At the DFT (r2SCAN) level, Ge2Si3 (C2/m) (on the lattice of Sn2Si3) shows a calculated band gap of 0.52 eV.
According to PBE+D3, GaAlAs2 (Pmn21) has a calculated band gap of 0.93 eV.
At the GFN1-xTB (tight binding) level, SnSi3C2Ge2 (Cm) (+1% uniaxial strain along [001]) shows a calculated band gap of 0.00 eV.
At the GLLB-SC level, InGa2AlP4 (Pm) ((010) in-plane biaxial strain of +0.5%) shows a calculated band gap of 1.87 eV.
At the HSEsol level, Ga3PBiSb (P3m1) shows a calculated band gap of 0.00 eV.
According to DFT (PBEsol), TiWAl2 (I4/mmm) has a calculated band gap of 0.00 eV.
According to DFT-LDA, In4GaPSb4 (Cm) ((010) in-plane biaxial strain of +2%) has a calculated band gap of 0.00 eV.
At the SCAN level, In2SbAs (I-42d) shows a calculated band gap of 0.00 eV. Measurements on InAs0.50Sb0.50 (alloy, zinc blende, F-43m) find a band gap of 0.11 eV (film, 5 K, magneto-infrared transmission).
According to hybrid DFT (HSE06), Pb3Sc2O5F2 (I4/mmm) has a calculated band gap of 3.43 eV.
At the DFT (PBE) level, ZrNb2MoN4 (Cm) ((100) in-plane biaxial strain of +1%) shows a calculated band gap of 0.00 eV.
According to hybrid DFT (HSE06), orthorhombic ZnSb (Pbca) (+2% uniaxial strain along [100], other dimensions held) has a calculated band gap of 0.64 eV. In the lab, unstrained ZnSb (Pbca) shows a band gap of 0.5 eV.
At the r2SCAN+D3(BJ) level, 2H-tin disulfide shows a calculated band gap of 1.77 eV. In experiments on SnS2 (P-3m1), the band gap is 2.1 eV (berndtite).